When Cd4S3Se (Pmm2) is calculated with PBEsol (remark: without LO-TO splitting), the top zone-centre optical mode is 287 cm-1.

We ran MACE-MPA-0 (machine-learned potential) on Mg3BeP2O (P4/mmm) and found that its formation energy is -0.90 eV/atom.

When CsPbO6I (P312) is calculated with PBE0+SOC, the elastic stiffness coefficient c$_{33}$ is 42.21 GPa, the elastic stiffness coefficient c$_{44}$ is 10.22 GPa, the Poisson's ratio (Voigt–Reuss–Hill average) is 0.321, the polycrystalline longitudinal elastic wave velocity v$_{l}$ is 3.624 km s⁻¹, the aggregate shear-wave velocity V$_{S}$ is 1.860 km s⁻¹ and the θ$_{D}$^el is 231.1 K.

When La2Ag3Zn (Cm) is calculated with PBEsol, the polycrystalline longitudinal elastic wave velocity v$_{l}$ is 3.447 km s⁻¹, the aggregate shear-wave velocity V$_{S}$ is 1.603 km s⁻¹ and the θ$_{D}$^el is 189.8 K.

When Mg$_{2}$CdO$_{3}$ (#164) (+0.8% biaxial strain in the (10-10) plane) is calculated with r2SCAN (remark: doubtful), the lattice contribution to the c-axis thermal conductivity at room temperature is 7.344 W/(m·K).

When Cu$_{2}$InGaO$_{4}$ (#58) is calculated with LDA, the atomic volume is 11.9 Å³/atom.

When Pb2CdSeSTe (Cm) is calculated with r2SCAN, the atomic volume is 28.0 Å³/atom.

When MgCd$_{4}$SSe$_{4}$ (#44) is calculated with PBEsol (remark: doubtful), the one-third of the trace of the high-frequency dielectric tensor is 6.904, the average lattice thermal conductivity at room temperature is 4.867 W/(m·K), the isotopically pure lattice thermal conductivity κ$_{pure}$ at room temperature, averaged over x, y and z is 4.951 W/(m·K) and the long-wavelength refractive index n$_{∞}$ averaged over polarisation directions is 2.627.

We ran PBEsol on orthorhombic platinum monosilicide (#62) (+1.5% biaxial strain in the (100) plane) and found that its atomic volume is 15.1 Å³/atom. Experiment gives unstrained PtSi (Pnma) a volume of 14.95 Å³/atom (diffraction).

We ran r2SCAN+D3(BJ) on Mg$_{2}$H$_{2}$O$_{3}$ (#164) and found that its calculated E$_{g}$ is 4.86 eV.

When Ga$_{6}$P$_{3}$As$_{2}$Sb (#115) is calculated with r2SCAN (remark: without LO-TO splitting), the top zone-centre optical mode is 364 cm-1.

We ran PBEsol on BeZn3Te4 (P-43m) (+1.5% biaxial strain in the (111) plane, other dimensions held) and found that its E(ε) − E(0) is 4.353 meV/atom and its mean in-plane stress (negative in compression) is 1.812 GPa.

We ran r2SCAN on BaAg$_{2}$Al$_{3}$ (#191) and found that its ρ$_{calc}$ is 5.591 g/cm3, its average nearest-neighbor distance is 2.875 Å, its lattice parameter a is 5.784 Å, its cell length c is 4.450 Å and its avg. NN distance at the Al site (8 neighbors) is 2.837 Å.

When SrCa$_{2}$F$_{6}$ (#162) (+1.6% biaxial strain in the (0001) plane) is calculated with r2SCAN, the atomic volume is 16.8 Å³/atom.

When TaTi$_{3}$Si$_{2}$Ge$_{2}$ (#47) is calculated with MACE-MPA-0 (machine-learned potential), the G$_{H}$ is 49.41 GPa, the E$_{VRH}$ is 132.6 GPa, the Poisson's ratio (Voigt–Reuss–Hill average) is 0.342, the polycrystalline longitudinal elastic wave velocity v$_{l}$ is 5.454 km s⁻¹, the aggregate shear-wave velocity V$_{S}$ is 2.671 km s⁻¹ and the θ$_{D}$^el is 356.2 K.

When SnPt$_{3}$Se$_{8}$ (#12) is calculated with rVV10 (remark: without LO-TO splitting), the top zone-centre optical mode is 209 cm-1.

We ran SevenNet-0 (machine-learned potential) on Sc4Se4TeS (C2/m) and found that its aggregate shear-wave velocity V$_{S}$ is 2.310 km s⁻¹ and its θ$_{D}$^el is 260.1 K.

When CaLa2Cu (P4mm) is calculated with LDA, the D(E) averaged from about 0.2 eV below to about 0.2 eV above E$_{F}$ is 1.165 states/eV per atom and the mean Fermi velocity ⟨v$_{F}$⟩ is 2.667 10⁵ m/s.

When Ba$_{2}$SrNiO$_{4}$ (#15) is calculated with HSE06, the calculated E$_{g}$ is 3.40 eV.

We ran WC on LaNiO$_{2}$ (#123) and found that its atomic volume is 12.8 Å³/atom.

We ran MACE-MPA-0 (machine-learned potential) on LaY$_{3}$Rh$_{4}$ (#8) and found that its aggregate shear-wave velocity V$_{S}$ is 1.857 km s⁻¹ and its θ$_{D}$^el is 221.5 K.

When Mg3PtAl3Ge2 (P-62m) is calculated with PBEsol (remark: without LO-TO splitting), the top zone-centre optical mode is 342 cm-1.

When CsPbIrH$_{6}$ (#156) is calculated with PBEsol+SOC, the m$_{e}$* is 3.20 m0.

We ran r2SCAN on Fr$_{2}$CuAgO$_{4}$ (#38) (remark: without LO-TO splitting) and found that its top zone-centre optical mode is 635 cm-1.

We ran PBEsol on PtAuAl2 (Fm-3m) and found that its calculated E$_{g}$ is 0.00 eV.

We ran OFR2 on AgAsSe (P-3m1) and found that its calculated E$_{g}$ is 0.00 eV.

When LuCo$_{2}$Ge$_{2}$ (#139) (+1.5% uniaxial strain along [001]) is calculated with MACE-MPA-0 (machine-learned potential) (remark: without LO-TO splitting), the top zone-centre optical mode is 263 cm-1.

We ran r2SCAN+rVV10 on Sr2FeO2F2 (I4/mmm) and found that its D(E) averaged from about 0.2 eV below to about 0.2 eV above E$_{F}$ is 0.103 states/eV per atom, its spin polarisation of the electronic states near the Fermi level is -48.56 % and its largest atomic spin magnetic moment is 3.340 μB.

We ran r2SCAN+SOC on Ga$_{3}$BNP$_{3}$ (#8) and found that its atomic volume is 15.8 Å³/atom.

When La$_{3}$GeSe$_{2}$ (#12) is calculated with LDA, the D(E) averaged from about 0.4 eV below to about 0.4 eV above E$_{F}$ is 0.401 states/eV per atom.

We ran HSE06 on ScC2 (P6/mmm) and found that its D(E) averaged from about 0.2 eV below to about 0.2 eV above E$_{F}$ is 0.238 states/eV per atom and its mean Fermi velocity ⟨v$_{F}$⟩ is 8.682 10⁵ m/s.

When Pd$_{2}$CuSn (#139) is calculated with MACE-MPA-0 (machine-learned potential), the bulk modulus B$_{0}$ is 130 GPa.